{"compound": "1T-palladium ditelluride", "method": "DFT-PBE", "atomic volume [Å³/atom]": 26.0, "expt.": "volume 23.90 Å³/atom (113 K, diffraction)"}
{"compound": "magnesia", "system": "[001] axis strained uniaxially by -0.8%", "method": "DFT-PBEsol", "atomic volume [Å³/atom]": 9.3, "expt.": "unstrained MgO (Fm-3m): volume 9.35 Å³/atom (300 K, diffraction)"}
{"compound": "RbS2Sc", "space_group": "R-3m", "method": "DFT-r2SCAN", "atomic volume [Å³/atom]": 24.4, "expt.": "volume 23.98 Å³/atom (293 K, diffraction)"}
{"compound": "wurtzite MgTe", "space_group": "P63mc", "method": "PET-OMat-S (machine-learned potential)", "atomic volume [Å³/atom]": 34.5, "expt.": "volume 33.00 Å³/atom (diffraction)"}
{"compound": "Ni3In2S2", "space_group": "R-3m", "method": "DFT-PBEsol", "atomic volume [Å³/atom]": 15.6}
{"compound": "fluorite-type PtSn2", "space_group": "Fm-3m", "method": "LAK", "atomic volume [Å³/atom]": 23.4, "expt.": "volume 22.19 Å³/atom (diffraction)"}
{"compound": "Co2LiNaO4", "space_group": "R-3m", "system": "periodic 1/1 multilayer", "method": "DFT-PBEsol", "atomic volume [Å³/atom]": 8.6}
{"compound": "MgSe2Zn", "space_group": "R3m", "method": "optB88-vdW", "atomic volume [Å³/atom]": 25.4}
{"compound": "cubic cerium dioxide", "system": "at p = 4 GPa", "method": "MS2", "atomic volume [Å³/atom]": 13.0, "expt.": "CeO2 (Fm-3m) at ambient pressure: volume 13.19 Å³/atom (295 K, diffraction)"}
{"compound": "HfN2W", "space_group": "P-6m2", "method": "DFT-PBE", "atomic volume [Å³/atom]": 11.0}
{"compound": "alpha-hafnium", "method": "PET-OMat-S (machine-learned potential)", "atomic volume [Å³/atom]": 22.4, "expt.": "volume 22.35 Å³/atom (diffraction)"}
{"compound": "Ti", "space_group": "P6/mmm", "method": "PET-OMAD-S (machine-learned potential)", "atomic volume [Å³/atom]": 16.5, "expt.": "Ti (P63/mmc): volume 17.66 Å³/atom (diffraction)"}
{"compound": "cuprite (copper(I) oxide)", "system": "+1% isotropic strain within the (001) plane", "method": "DFT (LDA)", "atomic volume [Å³/atom]": 12.4, "expt.": "unstrained Cu2O (Pn-3m): volume 12.96 Å³/atom (diffraction)"}
{"compound": "w-boron nitride", "method": "DFT-PBEsol", "atomic volume [Å³/atom]": 5.9, "expt.": "BN (F-43m): volume 5.91 Å³/atom (diffraction)"}
{"compound": "B2 ZnAu", "space_group": "Pm-3m", "method": "DFT (LDA)", "atomic volume [Å³/atom]": 14.8, "expt.": "volume 15.58 Å³/atom (diffraction)"}
{"compound": "rhombohedral perovskite LAO", "system": "-0.5% isotropic strain within the (0001) plane", "method": "PET-OMat-S (machine-learned potential)", "atomic volume [Å³/atom]": 11.1, "expt.": "unstrained LaAlO3 (R-3c): volume 10.85 Å³/atom (diffraction)"}